According to GW (G0W0@PBE), tetragonal B<sub>2</sub>PN (P-4m2, No. 115) has a computed smallest direct gap of 1.266 eV. At the r2SCAN level, hexagonal potassium lithium sulfide (KLiS) (P6<sub>3</sub>/mmc, No. 194) shows a computed smallest direct gap of 3.383 eV. At the HSE06@PBE level, orthorhombic indium gallium aluminum phosphide (InGaAlP<sub>3</sub>) (Imm2, No. 44) shows a computed smallest direct gap of 2.278 eV. At the LDA level, an atomically thin sheet of Hg<sub>3</sub>AsSe<sub>4</sub>I shows a computed smallest direct gap of 2.171 eV. At the HSE06 level, Zn5Hg2SeTe6 (Imm2) (on the lattice of Cd5Hg2SeTe6) shows a computed smallest direct gap of 0.750 eV. According to PBE, rhombohedral Hf-Pt-Ni-Sn compound Hf<sub>2</sub>PtNiSn<sub>2</sub> (R3m, No. 160) (+0.75% biaxial strain in the (0001) plane) has a computed smallest direct gap of 1.157 eV. At the r2SCAN+rVV10 level, Pb2SeSO6 (Pm) (+2% biaxial strain in the (010) plane) shows a computed smallest direct gap of 3.420 eV. At the LAK level, cubic SrHF (strontium hydride fluoride) (F-43m, No. 216) (+1.5% biaxial strain in the (001) plane, other dimensions held) shows a computed smallest direct gap of 5.027 eV. At the LAK level, HfPtS4 (P2/m) shows a computed smallest direct gap of 1.344 eV. At the HSE06@PBE level, rhombohedral GaBP<sub>2</sub> (R3m, No. 160) (+1% uniaxial strain along [0001], other dimensions held) shows a computed smallest direct gap of 2.126 eV. At the LDA level, K3TaO8 (I-42m) (-1.5% biaxial strain in the (001) plane) shows a computed smallest direct gap of 3.205 eV. At the revPBE level, tetragonal cadmium mercury sulfide (Cd<sub>2</sub>HgS<sub>3</sub>) (I-4m2, No. 119) shows a computed smallest direct gap of 0.526 eV. At the LAK level, a sheet of InB2N3 (+0.75% uniaxial strain in its plane, at right angles to a shortest lattice vector) shows a computed smallest direct gap of 3.557 eV. According to TASK, monoclinic Ga<sub>4</sub>P<sub>2</sub>SbAs (Cm, No. 8) (+2.4% biaxial strain in the (001) plane) has a computed smallest direct gap of 1.015 eV. At the r2SCAN level, alpha-lithium metaborate shows a computed smallest direct gap of 6.358 eV. In experiments on LiBO2 (P21/c), the optical gap is 7.56 eV (vacuum-UV transmission cutoff). According to GW (G0W0@PBE), bromargyrite (silver bromide) (at 3 GPa) has a computed smallest direct gap of 3.915 eV. In experiments on AgBr (phase not stated) at ambient pressure, the smallest direct gap is 4.44 eV (4.2 K, exciton peak plus binding energy, optical absorption).